Calculated properties

PBE+U gives CdV2P4O14 (space group P-1) an a-axis lattice constant of 4.891 Å, a b lattice parameter of 7.072 Å and a c of 7.964 Å. In experiments on it, a = 4.783, b = 6.97, c = 7.764 Å (crystal structure refinement, on the paper's own axes).

DFT-r2SCAN predicts that ScInBi2O6 (space group R3) has an a-axis lattice constant of 5.809 Å, a c of 14.54 Å, a density of 7.901 g/cm3, a mean nearest-neighbour (NN) spacing of 2.132 Å, a shortest center-to-vertex distance in the O coordination polyhedron of 2.067 Å and a longest O–X distance (X = first-shell neighbor) of 2.543 Å.

DFT-PBEsol gives Zr4Al2CN (space group P-3m1) (uniaxial [11-20] strain of -4.5%) an a-axis lattice constant of 3.243 Å, a c of 14.57 Å, a density of 5.720 g/cm3, a mean nearest-neighbour (NN) spacing of 2.417 Å, a shortest center-to-vertex distance in the Al coordination polyhedron of 2.976 Å and a longest Al–X distance (X = first-shell neighbor) of 3.243 Å.

DFT-PBEsol predicts that IrCu2 (space group I4/mmm) ((110) plane strained biaxially by -0.5%) has an a-axis lattice constant of 2.635 Å, a c of 10.64 Å, a density of 14.36 g/cm3, a mean nearest-neighbour (NN) spacing of 2.531 Å, a shortest center-to-vertex distance in the Cu coordination polyhedron of 2.498 Å and a longest Cu–X distance (X = first-shell neighbor) of 2.635 Å.